Calculated properties

orthorhombic Ca3Mn2O5 (No. 71) by PET-OMat-S (machine-learned potential) (remark: without LO-TO splitting) => highest optical phonon frequency at Γ 637 cm⁻¹
cubic LiTaOsGe (No. 216) by PBEsol (remark: without LO-TO splitting) => highest optical phonon frequency at Γ 431 cm⁻¹
orthorhombic HfPd5 (No. 65) by PET-OMat-S (machine-learned potential) (remark: without LO-TO splitting) => highest optical phonon frequency at Γ 193 cm⁻¹
tetragonal La4Zn2O (No. 139) by HSE06 (remark: without LO-TO splitting) => highest optical phonon frequency at Γ 310 cm⁻¹
tetragonal Li2InGaSe4 (No. 82), uniaxially strained by +1% along [001] by r²SCAN (remark: without LO-TO splitting) => highest optical phonon frequency at Γ 353 cm⁻¹
rhombohedral Cd5ZnSSe5 (No. 146), (0001) biaxial strain, ε_∥ = +1%, ε_⊥ = 0 by r²SCAN (remark: without LO-TO splitting) => highest optical phonon frequency at Γ 261 cm⁻¹
rhombohedral ScInSSe (No. 160) by PBEsol (remark: without LO-TO splitting) => highest optical phonon frequency at Γ 293 cm⁻¹
orthorhombic LaTaO4 (No. 36), +1.5% equibiaxial strain in (100) by HSE06 (remark: without LO-TO splitting) => highest optical phonon frequency at Γ 837 cm⁻¹ [expt.: unstrained LaTaO4 (P21/c): highest zone-centre phonon 832 cm⁻¹ (polycrystal, 97.5% dense, infrared reflectivity fit)]
orthorhombic ordered Sn0.5Ge2.5C (No. 35), under an applied pressure of 8 GPa by r²SCAN (remark: doubtful: the cell's symmetry or starting geometry may have kept it from a lower structure; without LO-TO splitting) => highest optical phonon frequency at Γ 660 cm⁻¹
orthorhombic TaIrRhNi (No. 47) by SevenNet-l3i5 (machine-learned potential) (remark: without LO-TO splitting) => highest optical phonon frequency at Γ 217 cm⁻¹
monoclinic Rb2InAlS4 (No. 10) by SevenNet-l3i5 (machine-learned potential) (remark: without LO-TO splitting) => highest optical phonon frequency at Γ 293 cm⁻¹
orthorhombic Mg2Cd2HgTe5 (No. 44), +1.6% equibiaxial strain in (100) by PBEsol (remark: without LO-TO splitting) => highest optical phonon frequency at Γ 243 cm⁻¹
tetragonal Ti2Ru3AgAl2 (No. 123) by PBEsol (remark: without LO-TO splitting) => highest optical phonon frequency at Γ 394 cm⁻¹
monoclinic NaAl2S3I (No. 8), -0.75% equibiaxial strain in (001) by r²SCAN (remark: without LO-TO splitting) => highest optical phonon frequency at Γ 489 cm⁻¹
monoclinic BiTeS (No. 12) by PBEsol (remark: without LO-TO splitting) => highest optical phonon frequency at Γ 187 cm⁻¹
orthorhombic Sr2PdGe (No. 38) by PET-MAD-S 1.6 (machine-learned potential) (remark: without LO-TO splitting) => highest optical phonon frequency at Γ 220 cm⁻¹
Zn3V2O8 (P-1), at 15 GPa by MACE-MPA-0 (machine-learned potential) (remark: without LO-TO splitting) => highest optical phonon frequency at Γ 853 cm⁻¹
tetragonal Cd2HgZnSe4 (No. 115) by PET-OMAD-S (machine-learned potential) (remark: without LO-TO splitting) => highest optical phonon frequency at Γ 203 cm⁻¹
orthorhombic Ag2ScF5 (No. 71) by PET-MAD-S 1.6 (machine-learned potential) (remark: without LO-TO splitting) => highest optical phonon frequency at Γ 516 cm⁻¹
trigonal HgAlSI (No. 156) by PBEsol (remark: doubtful: it relaxed to a cell whose proportions differ from the given one's by over 8%; without LO-TO splitting) => highest optical phonon frequency at Γ 445 cm⁻¹
trigonal SrSn2 (No. 164) by vdW-DF2 (remark: without LO-TO splitting) => highest optical phonon frequency at Γ 135 cm⁻¹
CoCu (Pm-3m) by r²SCAN (remark: without LO-TO splitting) => highest optical phonon frequency at Γ 273 cm⁻¹
rhombohedral CsOsF6 (No. 166), in the FrOsF6 lattice by r²SCAN (remark: without LO-TO splitting) => highest optical phonon frequency at Γ 672 cm⁻¹
tetragonal Ti4TaC4 (No. 87) by HSE06 (remark: without LO-TO splitting) => highest optical phonon frequency at Γ 697 cm⁻¹